Simulation summary

formula	space group	case	functional	remark	result	experiment
trigonal Ag₂SnH₆	#164	-	LDA	-	density of states within about 0.2 eV of the Fermi level 0.121 states/eV per atom	-
RhBr3	C2/m	at 1 GPa	HSE06+D3	-	calculated smallest direct gap 2.693 eV	-
monoclinic Cu₂Al₂S₃Te	#5	under biaxial strain of +1.5% in the (100) plane	r2SCAN	-	energy relative to the unstrained cell 2.473 meV/atom; mean in-plane stress, positive in tension 1.265 GPa	-
rhombohedral Ca₂AuO₂Br	#166	-	r2SCAN	-	electron effective mass 0.56 m_e	-
C15 Laves phase TaV₂	-	-	mBEEF	-	volume 15 Å³/atom	volume 15.29 Å³/atom (diffraction)
Y2CuZnSb2O2	P-4m2	-	r2SCAN	-	volume 19 Å³/atom	-
CsK2OCl	P4/mbm	-	r2SCAN	-	electron effective mass 0.42 m_e	-
trigonal W₃SnS₇Se	#156	-	r2SCAN+D3(BJ)	without LO-TO splitting	highest zone-center phonon 421 cm-1	-